DFT results

TlSe-type InTe, +1.6% [001] uniaxial strain
functional: PET-OMat-S (machine-learned potential)
volume: 34.0 Å^3/atom
experimental value: unstrained InTe (Fm-3m): volume 29.22 Å³/atom (diffraction)